Computed values

Crystal, Space group, Theory, Remark, Result, observed
Ti2Ba3O7, No. 139, DFT-HSE06, -, calculated minimum direct band gap 3.42 eV, -
OsGa3, P42/mnm, DFT-r2SCAN, -, calculated minimum direct band gap 1.09 eV, -
TmGaO3, P63cm, DFT-HSE06, 4f levels left out, calculated minimum direct band gap 4.80 eV, -
ScY3O6, No. 206, r2SCAN+rVV10, -, calculated minimum direct band gap 4.28 eV, -
NbFeCa2O6, No. 14, DFT-HSE06, -, calculated minimum direct band gap 3.59 eV; calculated E_g^SOC 3.52 eV, -
LaBN2, No. 2, DFT-HSE06, -, calculated minimum direct band gap 3.41 eV, -
TmMoO4F, P21/c, DFT-HSE06, 4f levels left out, calculated minimum direct band gap 5.35 eV, -
CdSb2, I4122, DFT-HSE06, -, calculated minimum direct band gap 0.75 eV, -
NaCl·H2O, Pmma, DFT-HSE06, -, calculated minimum direct band gap 6.52 eV, -
Ga4GeSb2Se, I-42m, DFT-HSE06, -, calculated minimum direct band gap 0.66 eV, -
Pd3K2Se4, No. 70, DFT-HSE06, -, calculated minimum direct band gap 1.62 eV, -
BiBO3, No. 14, DFT-HSE06, -, calculated minimum direct band gap 4.41 eV; density 6.64 g/cm³; signed distance to the hull of all other phases (positive above) -3 meV atom⁻¹, -
Mg3HgSe4, I-42m, DFT-HSE06, -, calculated minimum direct band gap 2.51 eV, -
NiGeB2O6, No. 148, r2SCAN+U, -, calculated minimum direct band gap 4.62 eV; calculated E_g^SOC 4.41 eV, -
AuN5O14, No. 14, r2SCANh, -, calculated minimum direct band gap 3.38 eV; density 3.17 g/cm³; signed distance to the hull of all other phases (positive above) -44 meV atom⁻¹, -
wolframite-type WNiO4, -, DFT-HSE06, -, calculated minimum direct band gap 4.20 eV; density 7.94 g/cm³; signed distance to the hull of all other phases (positive above) -46 meV atom⁻¹, "WNiO4 (P2/c): smallest direct gap 3.0 eV (nanostructure, UV-Vis-NIR absorbance)"
Ag2SiP2, I-42d, DFT-HSE06, -, calculated minimum direct band gap 1.11 eV, -
wurtzite MgSe, P63mc, DFT-HSE06, -, calculated minimum direct band gap 3.60 eV; calculated E_g^SOC 3.49 eV; density 3.25 g/cm³; signed distance to the hull of all other phases (positive above) -698 meV atom⁻¹, "MgSe (phase not stated): density 4.21 g/cm³; MgSe (zinc blende, F-43m): band gap 4.05 eV (300 K)"
WS2, No. 160, HSE06+D3, -, calculated minimum direct band gap 2.50 eV; density 8.21 g/cm³; signed distance to the hull of all other phases (positive above) -910 meV atom⁻¹, "smallest direct gap 2.06 eV (3R, 77 K, A exciton transition energy, exciton binding not added), density 7.73 g/cm³ (3R)"
PtMnF6, No. 148, DFT-HSE06, -, calculated minimum direct band gap 3.07 eV, -
Ta3NaO8, No. 14, DFT-HSE06, -, calculated minimum direct band gap 5.28 eV, -
BiAgOTe, No. 129, DFT-HSE06, -, calculated minimum direct band gap 0.96 eV; density 9.07 g/cm³; signed distance to the hull of all other phases (positive above) 23 meV atom⁻¹, -
BiNaO3, No. 62, r2SCAN+rVV10, -, calculated minimum direct band gap 0.93 eV, -
NaCaBe2B2O6F, No. 9, DFT-HSE06, -, calculated minimum direct band gap 7.31 eV, -
CuMgAs, No. 62, DFT-HSE06, -, calculated minimum direct band gap 0.57 eV, -
ordered Mg0.5Zn0.5Se, No. 115, DFT-HSE06, -, calculated minimum direct band gap 2.94 eV, -
Ba4Nb2WO12, R-3m, r2SCANh, -, calculated minimum direct band gap 3.99 eV; calculated E_g^SOC 3.92 eV; density 6.77 g/cm³; signed distance to the hull of all other phases (positive above) 18 meV atom⁻¹, -
Sr2H2Te, No. 139, DFT-HSE06, -, calculated minimum direct band gap 2.67 eV; calculated E_g^SOC 2.36 eV, -
V3InO9, No. 15, r2SCAN+U, -, calculated minimum direct band gap 3.13 eV, -
MnRa2S3, No. 62, DFT-HSE06, -, calculated minimum direct band gap 2.96 eV, -
SnAlAgSe4, No. 82, DFT-HSE06, -, calculated minimum direct band gap 2.09 eV, -
CdFeO4, P2/c, DFT-HSE06, -, calculated minimum direct band gap 1.47 eV, -